Computed values

At the GGA-PBEsol level, RbZn4P3 [R-3m, No. 166] shows an atomic volume of 20.1 Å³/atom. As measured, RbZn4P3 (P4/mmm) has a volume of 20.74 Å³/atom (200 K, diffraction).
At the HSE06+D3(BJ) level, C2H12F6N6Ti [C2/m, No. 12] (P = 8 GPa) (remark: without LO-TO splitting) shows a top zone-centre optical mode of 3736 cm⁻¹.
At the GGA-PBEsol level, Lu2C [R-3m, No. 166] (fixed Y2C cell) shows a mean NN distance of 2.431 Å and a mean Lu-site bond distance (CN = 3) of 2.431 Å.
According to GGA-PBEsol, Cu2GeP2 [I-42d, No. 122] (fixed Cu2SiP2 cell) has a density of states within about 0.2 eV of the Fermi energy of 0.043 states/eV per atom.
According to HSE12, Hg3SbI3 [Pm, No. 6] has an electron band mass of 0.12 m_0.
According to MS-B86bl, Sc3VO6 [R3, No. 146] has a magnetic moment of 0.20 μB per atom.
At the HSE level, CuBS2 [P21] (+1.5% uniaxial strain along [001]) (remark: doubtful) shows an electron band mass of 1.83 m_0.
At the SevenNet-l3i5+D3(BJ) (machine-learned potential) level, C20H14N2O8 [P-1, No. 2] (P = 8 GPa) (remark: without LO-TO splitting) shows a top zone-centre optical mode of 3335 cm⁻¹.
At the SOGGA level, Fe12Mn3Ni [Pm-3m, No. 221] shows a magnetic moment of 1.82 μB per atom.
According to GGA-PBEsol, nickel disilicide [Pnnm, No. 58] has an atomic volume of 13.4 Å³/atom. When NiSi2 (Fm-3m) is measured, the volume is 13.17 Å³/atom (diffraction).
According to GGA-PBEsol, Co3Ru [P-6m2, No. 187] has a magnetic moment of 0.99 μB per atom.
According to GGA-PBEsol, CaMgO4 [P2_1/c, No. 14] has an atomic volume of 11.0 Å³/atom.
At the GGA-PBEsol level, Fe8Ag [I4/mmm, No. 139] (-3.6% biaxial strain parallel to (001)) shows a calculated VBM–CBM gap of 0.00 eV.
According to r2SCAN+SOC, BaSrIn2 [R3m, No. 160] has an atomic volume of 39.2 Å³/atom.
At the evGW0@r2SCAN level, orthorhombic BaCu2Se2 (+2.4% (001) biaxial strain, out-of-plane dimension fixed) shows a calculated direct gap E_g,dir of 1.175 eV. Measurements on unstrained BaCu2Se2 (Pnma) find a band gap of 1.63 eV (diffuse reflectance).
At the BEEF-vdW level, Na2LiAu3C6 [R32, No. 155] shows a formation energy per atom of 0.13 eV per atom.